{"formula": "trigonal CaRhO6I", "sg": "P312, No. 149", "xc": "PBEsol", "static relative permittivity": 11.0}
{"formula": "CdZn5SSe5", "sg": "Cm", "case": "+1.2% shear strain between [001] and [010]", "xc": "PBEsol", "remark": "doubtful", "static relative permittivity": 10.1}
{"formula": "monoclinic Rb2PdAsP", "sg": "P2_1/m, No. 11", "case": "biaxially strained by +2.4% in the (001) plane, cell otherwise fixed", "xc": "r2SCAN", "static relative permittivity": 12.1}
{"formula": "tetragonal CsLi2F3", "sg": "I4/mmm, No. 139", "xc": "r2SCAN", "static relative permittivity": 11.6}
{"formula": "trigonal Rb2NaRhBr6", "sg": "P-3m1, No. 164", "xc": "r²SCAN+D3(BJ)", "static relative permittivity": 6.4}
{"formula": "tetragonal Mg4SeTe3", "sg": "I-42m, No. 121", "case": "ε_biax = +1.6% in the (001) plane", "xc": "PBEsol", "static relative permittivity": 7.9}
{"formula": "Li2CaI4", "sg": "Cmmm", "xc": "PBEsol", "static relative permittivity": 13.5}
{"formula": "BaZnOS", "sg": "P63mc", "xc": "PBEsol", "static relative permittivity": 12.1}
{"formula": "Al4Se3S3", "sg": "P1", "xc": "PBEsol", "static relative permittivity": 9.6}
{"formula": "monoclinic GaNbO4", "sg": "C2/m, No. 12", "case": "biaxially strained by +1.5% in the (001) plane, cell otherwise fixed", "xc": "PBEsol", "static relative permittivity": 18.3}
{"formula": "cubic LiTaIrAl", "sg": "F-43m, No. 216", "case": "ε_biax = +4.5% in the (001) plane", "xc": "r²SCAN+D3(BJ)", "remark": "doubtful", "static relative permittivity": 34.1}
{"formula": "Ag2Al2SSe3", "sg": "C2", "case": "+3.6% uniaxial strain along [100], other dimensions held", "xc": "PBEsol", "remark": "doubtful", "static relative permittivity": 9.7}
{"formula": "trigonal KNaAsH", "sg": "P3m1, No. 156", "xc": "r²SCAN+D3(BJ)-ATM", "static relative permittivity": 11.0}
{"formula": "pyrochlore Lu2Sn2O7", "xc": "r²SCAN+D3(BJ)-ATM", "static relative permittivity": 20.1}
{"formula": "cubic CaHfF6", "xc": "PBEsol", "static relative permittivity": 5.3}
{"formula": "KGaSe2", "sg": "C2/c", "case": "+2.4% biaxial strain in the (001) plane", "xc": "PBEsol", "static relative permittivity": 9.0}
{"formula": "AlN", "sg": "F-43m", "xc": "LDA", "static relative permittivity": 8.3, "measured": "AlN (F-43m): static permittivity 8.07 (film, from the ellipsometric dielectric function)"}
{"formula": "Zr3GeO8", "sg": "I-42m", "case": "+0.75% shear strain between [001] and [110]", "xc": "PBEsol", "static relative permittivity": 24.5}
{"formula": "rhombohedral NaScSe2", "sg": "R3m, No. 160", "xc": "PBEsol", "static relative permittivity": 17.4}
{"formula": "YScO3", "sg": "Pnma", "xc": "r²SCAN+D3(BJ)", "static relative permittivity": 25.4, "measured": "YScO3 (amorphous): static permittivity 17 (film)"}
{"formula": "tetragonal Mg2GeSiAs4", "sg": "I-4, No. 82", "case": "same cell size and shape as Mg2SnSiAs4", "xc": "PBEsol", "remark": "doubtful", "static relative permittivity": 14.5}
{"formula": "β-B2O3", "sg": "Cmc2_1, No. 36", "xc": "r2SCAN", "static relative permittivity": 6.2, "measured": "B2O3 (amorphous): static permittivity 3.2 (trace sodium oxide impurity)"}
{"formula": "K3ClBr2", "sg": "P-3m1", "case": "at 0.5 GPa", "xc": "PBEsol", "static relative permittivity": 5.1}
{"formula": "hexagonal La2YLuO6", "sg": "P-6m2, No. 187", "xc": "PBEsol", "static relative permittivity": 14.6}